[HSE06+D3(BJ)] indium(II) selenide (InSe) (C2/m) (remark: without LO-TO splitting): highest zone-center phonon = 241 cm-1 [measured: InSe (gamma (layered), R3m): highest zone-centre phonon 227 cm⁻¹ (Raman)]
[r²SCAN+D3(BJ)] SrTl2O2 (R-3m) (remark: without LO-TO splitting): highest zone-center phonon = 430 cm-1
[PET-OMat-S (machine-learned potential)] Pb2Hg2Zn3Te7 (R3m) (remark: without LO-TO splitting): highest zone-center phonon = 158 cm-1
[r²SCAN] ordered HgSe0.125Te0.875 (P3m1) (remark: without LO-TO splitting): highest zone-center phonon = 158 cm-1
[PBEsol] Ga2AlAsTe3 (Cm) (remark: without LO-TO splitting): highest zone-center phonon = 357 cm-1
[PBEsol] ordered InP0.75Sb0.25 (Amm2) (remark: without LO-TO splitting): highest zone-center phonon = 305 cm-1
[PET-OMat-S (machine-learned potential)] β-barium fluorozirconate, +3% (001) biaxial strain, out-of-plane dimension fixed (remark: without LO-TO splitting): highest zone-center phonon = 516 cm-1
[PBEsol] TiSn3C4 (P3m1) (remark: without LO-TO splitting): highest zone-center phonon = 715 cm-1
[PBEsol] Ti4AlSn (C2/m) (remark: without LO-TO splitting): highest zone-center phonon = 309 cm-1
[LDA] ordered Cs0.5K0.5Br (Fm-3m) (remark: without LO-TO splitting): highest zone-center phonon = 91 cm-1
[HSE06] CaAgSn3 (I4mm) (remark: without LO-TO splitting): highest zone-center phonon = 183 cm-1
[r²SCAN] Ca2ZnO3 (Pnma) (remark: without LO-TO splitting): highest zone-center phonon = 575 cm-1
[rev-vdW-DF2] wurtzite InAs (P63mc) (remark: without LO-TO splitting): highest zone-center phonon = 207 cm-1 [measured: InAs (P63mc): highest zone-centre phonon 217.2 cm⁻¹ (nanostructure, 78 K, Raman scattering)]
[PBEsol] ordered Hg0.5Zn0.5Te (P-4m2) (remark: without LO-TO splitting): highest zone-center phonon = 175 cm-1
[HSE06] chalcopyrite cadmium silicon diarsenide, shear strain of +3% between the [110] and [001] directions (remark: without LO-TO splitting): highest zone-center phonon = 397 cm-1
[r²SCAN] Sr2SbCl (R-3m) (remark: without LO-TO splitting): highest zone-center phonon = 139 cm-1
[r²SCAN] AlBAs2 (R3m), at 10 GPa (remark: without LO-TO splitting): highest zone-center phonon = 714 cm-1
[r²SCAN] ordered Al0.4In0.2Ga0.4As (Cm), +2.4% (010) biaxial strain, out-of-plane dimension fixed (remark: without LO-TO splitting): highest zone-center phonon = 341 cm-1
[rVV10] Sn2STeSe2 (Cm) (remark: without LO-TO splitting): highest zone-center phonon = 315 cm-1
[r²SCAN] Mg5SeTe4 (I-4m2), -3% biaxial strain in the (001) plane, other dimensions held (remark: without LO-TO splitting): highest zone-center phonon = 318 cm-1
[SOGGA11] niobium(II) oxide (NbO) (Pm-3m) (remark: without LO-TO splitting): highest zone-center phonon = 456 cm-1
[r²SCAN] SrSbNO2 (Ima2) (remark: without LO-TO splitting): highest zone-center phonon = 886 cm-1
[PET-OMat-S (machine-learned potential)] B2 IrAl (Pm-3m), -0.75% uniaxial strain along [001] (remark: without LO-TO splitting): highest zone-center phonon = 281 cm-1
[r²SCAN] Mg5SSe4 (I4/mmm), +1.5% biaxial strain in the (001) plane (remark: without LO-TO splitting): highest zone-center phonon = 336 cm-1
[HSE06] 15R-carborundum, -1.6% strain applied along the [11-20] axis (remark: without LO-TO splitting): highest zone-center phonon = 966 cm-1 [measured: unstrained SiC (15R, R3m): highest zone-centre phonon 965 cm⁻¹ (Raman)]
[r²SCAN] Cu5Ga (Cmmm), (001) plane strained biaxially by +2% (remark: without LO-TO splitting): highest zone-center phonon = 235 cm-1
[r²SCAN] Ba2ScBiO6 (R-3), +2% biaxial strain in the (0001) plane (remark: without LO-TO splitting): highest zone-center phonon = 680 cm-1
[PET-MAD-S 1.6 (machine-learned potential)] B4AlSb3As2 (Imm2) (remark: without LO-TO splitting): highest zone-center phonon = 634 cm-1
[PBEsol] magnesium dicarbide (MgC2) (C2/m) (remark: without LO-TO splitting): highest zone-center phonon = 1895 cm-1
[HSE06] PdPb2 (I4/mcm) (remark: without LO-TO splitting): highest zone-center phonon = 141 cm-1
[r²SCAN] ordered Ga0.4Al0.6P (I-4m2), under 3 GPa (remark: without LO-TO splitting): highest zone-center phonon = 494 cm-1
[PBEsol] Ti2VPt (P4/mmm) (remark: without LO-TO splitting): highest zone-center phonon = 306 cm-1